The (111) facet of FeTa4SiB2 in I4/mcm was studied in r²SCAN, where its E_surf equals 3.25 J m⁻².
Within r²SCAN, SrIrO3 (strontium iridium oxide) in Pnma (remark: the magnetic order is undecided) is found to have a net spin moment of 0.00 Bohr magnetons per atom.
Sr3Ru4Sn13 intermetallic in Pm-3n was studied in r²SCAN, where its atomic volume equals 24.3 Å³ per atom.
Within r²SCAN, Mn3B (manganese boride) in P42/n is found to have an incompressibility of 140 GPa.
Within RPBE, the (0001) surface of Ir2Ge3 in P63/mmc (slab: large) is found to have a ΔE_O (RPBE) of 1.14 eV.
BaAl2C2 (barium aluminum carbide) in I4/mmm was studied in r²SCAN, where its net spin moment equals 0.00 Bohr magnetons per atom.
HfCa4GeO8 in P21/m was studied in r²SCAN, where its density equals 4.92 g cm⁻³ and its cohesive energy (E_coh) equals 6.06 eV atom⁻¹.
Within r²SCAN+rVV10, CaPbS2 (calcium lead sulfide) in R-3m is found to have a net spin moment of 0.00 Bohr magnetons per atom.
Within r²SCAN+rVV10, Bi2OS2 in P4/nmm is found to have an incompressibility of 72 GPa.
Within r²SCAN, Ba8Mo8O33 in P1 is found to have a formation energy from the elements of -2.68 eV atom⁻¹.
MgCo8Al7 in Pm-3m was studied in r²SCAN, where its density equals 6.21 g cm⁻³, its formation energy ΔEcp relative to the most competing phases equals 37 meV/atom, its cohesive energy (E_coh) equals 4.48 eV atom⁻¹ and its electronic DOS g(EF) equals 0.19 per eV per atom.
Ti8IrTaO20 in I-4 was studied in r²SCAN, where its formation energy from the elements equals -3.04 eV atom⁻¹.
RuPt2 intermetallic in P-3m1 was studied in r²SCAN, where its density equals 18.51 g cm⁻³, its cohesive energy (E_coh) equals 5.86 eV atom⁻¹ and its electronic DOS g(EF) equals 1.264 per eV per atom.
ZrHgCd intermetallic in Pnma was studied in r²SCAN, where its formation energy from the elements equals -0.16 eV atom⁻¹.
BaSc4Ir3Zn intermetallic in P4/nmm was studied in GGA-PBEsol, where its modulus of rigidity equals 27 GPa and its elastic modulus equals 67 GPa.
Within r²SCAN, ordered Mg0.75Zn0.25O in P4/mmm is found to have a formation energy from the elements of -2.62 eV atom⁻¹.
ordered In0.25Ga0.75N in P-43m was studied in HSE, where its atomic volume equals 12.3 Å³ per atom.
Within r²SCAN, the (110) surface of ZrSe in I41md is found to have an E_vac − EF of 3.06 eV.
Within r²SCAN+rVV10, alpha-germanium monotelluride in R3m is found to have an atomic volume of 27.2 Å³ per atom. As measured, GeTe (Fm-3m) has a volume of 27.27 Å³/atom (diffraction).
CaTi2VSb4 (calcium titanium vanadium antimonide) in Fmmm was studied in r²SCAN, where its formation energy from the elements equals -0.63 eV atom⁻¹.
PtBe intermetallic in R-3m was studied in r²SCAN, where its modulus of rigidity equals 54 GPa and its elastic modulus equals 149 GPa.
Li6NaCsSi8O20 in Pm was studied in r²SCAN+rVV10, where its formation energy from the elements equals -2.81 eV atom⁻¹.
Ti8N7 (titanium nitride) in Fm-3m was studied in r²SCAN, where its modulus of rigidity equals 153 GPa and its elastic modulus equals 385 GPa.
Cs2Rh2PtGe3 (cesium rhodium platinum germanide) in Cmcm was studied in GGA-PBEsol, where its formation energy from the elements equals -0.36 eV atom⁻¹.